With r²SCAN, we obtain for Ga2BaSiSe6 (space group P1, #1) a calculated smallest direct band-gap energy E_g,dir of 2.83 eV. When Ga2BaSiSe6 (alloy, R3) is measured, the band gap is 2.88 eV.
Calculations on Hf3ZrN4 (hafnium zirconium nitride) (space group P-6m2, #187) with r²SCAN yield a formation energy per atom of -1.94 eV/atom.
With r²SCAN+DMFT at 600 K with a fixed double counting, we obtain for Mn5Ga2Si (space group I4/mmm) a relative change in ρ at one-tenth of the assumed scattering rate of 3 %, a paramagnetic PF (DMFT, 600 K) of 0.0 μW/(cm K²) and a paramagnetic DMFT electronic thermal conductivity at 600 K of 9.2 W m-1 K-1.
With r²SCAN+U, we obtain for PtCu2Y2Sr2BaO10 (space group C2/m, #12) a calculated density of 6.47 g/cc and an energy relative to the most stable decomposition products of 42 meV atom⁻¹.
Calculations on rock-salt SrO (space group Fm-3m) with HSE06 yield a calculated smallest direct band-gap energy E_g,dir of 4.88 eV, a calculated E_g (with SOC) of 4.77 eV, a calculated density of 5.03 g/cc and an energy relative to the most stable decomposition products of -777 meV atom⁻¹. When it is measured, the smallest direct gap is 5.79 eV (NaCl type, single crystal, 2 K, direct gap at X point), the band gap is 5.9 eV (rock-salt) and the density is 4.99 g/cm³ (rock salt, 300 K, X-ray density).
With r²SCAN, we obtain for CdBeS2 (space group Pna21) a volume per atom of 19.1 A^3/atom.
With Boltzmann equation in r²SCAN+rVV10, we obtain for InGa2As3 (indium gallium arsenide) (space group Cc, #9) a coherence fraction κ_C/(κ_P + κ_C) at 300 K from r2SCAN BTE calculations of 0.91 %, a κ_L anisotropy (max/min) at 300 K from the r²SCAN phonon BTE of 1.12, a lattice thermal conductivity along the least conductive direction at 300 K (BTE, r2SCAN) of 16.05 W m-1 K-1, a mean relative phonon linewidth at 300 K (BTE, r2SCAN) of 0.71 % and an average lattice thermal conductivity at 300 K (r2SCAN+rVV10) of 16.9 W m-1 K-1.
Calculations on SrWN3 (space group P21/c) with r²SCAN yield a volume per atom of 14.9 A^3/atom.
With r²SCAN, we obtain for Mn2BeB2 (manganese beryllium boride) (space group Cmmm, #65) a calculated density of 5.59 g/cc, an energy relative to the most stable decomposition products of 67 meV atom⁻¹, an energy of cohesion of 4.86 eV/atom and a total DOS at the Fermi energy of 0.30 per eV per atom.
Calculations on ZrPd6Cu intermetallic (space group P4/mmm, #123) with r²SCAN yield a shear modulus G of 54 GPa and a Young's modulus E of 147 GPa.
Calculations on SrZnBiH (strontium zinc bismuth hydride) (space group P4/nmm, #129) with r²SCAN+rVV10 yield a total magnetic moment per atom of 0.00 Bohr magnetons per atom.
Calculations on Ti8C2N3 (space group C2/m, #12) with r²SCAN yield a bulk elastic modulus of 192 GPa.
Calculations on SnBeAsP (space group Cc, #9) with HSE06 yield a calculated smallest direct band-gap energy E_g,dir of 1.54 eV, a calculated E_g (with SOC) of 1.33 eV, a calculated density of 4.65 g/cc and an energy relative to the most stable decomposition products of 10 meV atom⁻¹.
Calculations on In4SnSe8 (indium tin selenide) (space group R3m, #160) with HSE06 yield a calculated smallest direct band-gap energy E_g,dir of 0.58 eV and a calculated E_g (with SOC) of 0.40 eV.
Calculations on the (201) facet of Sc4Bi3Se (scandium bismuth selenide) (space group Cmmm, #65) with r²SCAN yield a work function φ of 3.77 eV.
Calculations on CaLaAlO4 (calcium lanthanum aluminum oxide) (space group I4mm, #107) with HSE06 yield a calculated energy gap of 4.48 eV.
With r²SCAN+U, we obtain for rhombohedral Fe2S3O12 a bulk elastic modulus of 52 GPa.
Calculations on κ-Co3AlC (space group Pm-3m) with r²SCAN yield a total magnetic moment per atom of 0.57 Bohr magnetons per atom.
With r²SCAN with the gap of HSE06, with independent particles, we obtain for Ba7SrTi8O24 (barium strontium titanium oxide) (space group I4mm, #107) a largest principal static electronic refractive index n(0) of 2.23 and a single-oscillator energy E_0 of 7.4 eV.
Calculations on Na2AlRhO4 (sodium aluminum rhodium oxide) (space group C2/m, #12) with r²SCAN yield a shear modulus G of 93 GPa and a Young's modulus E of 229 GPa.
With Boltzmann equation in the hybrid HSE06, with Zn's mass set to 24.3, we obtain for Mg3ZnO4 (magnesium zinc oxide) (space group Pm-3m, #221) (temperature: 300, grain: 20, mass of: Zn, mass: 24.3) a coherence fraction κ_C/κ_L at 300 K (HSE06 phonon BTE, one element's mass changed) of 2.66 %, a 4ph share of the total scattering rate of heat-carrying phonons at 300 K (HSE06 phonon BTE, mass substitution on one element) of 9.7 %, a 50% heat accumulation mean free path Λ_50 at 300 K from the Boltzmann transport equation (HSE06, mass substitution on one element) of 59.7 nm, an a-axis lattice thermal conductivity at 300 K (BTE, HSE06, atomic mass of one element modified) of 38.64 W m-1 K-1, a b-axis lattice thermal conductivity κ_lat at 300 K with mass substitution on one element (HSE06, phonon BTE) of 38.64 W m-1 K-1 and a c-axis lattice thermal conductivity κ_l at T = 300 K from Boltzmann transport with the HSE06 hybrid functional and a modified mass for one element of 38.64 W m-1 K-1.
Calculations on V3Mn2Ru intermetallic (space group P4/mmm, #123) with r²SCAN+rVV10 yield a total magnetic moment per atom of 0.01 Bohr magnetons per atom.
With r²SCAN, we obtain for the (010) surface of ZrGe (space group Cmcm) a work function φ of 4.38 eV.
Calculations on the (10-17) surface of ilmenite-type MgGeO3 (space group R-3) with r²SCAN yield an E_surf of 1.31 J m-2.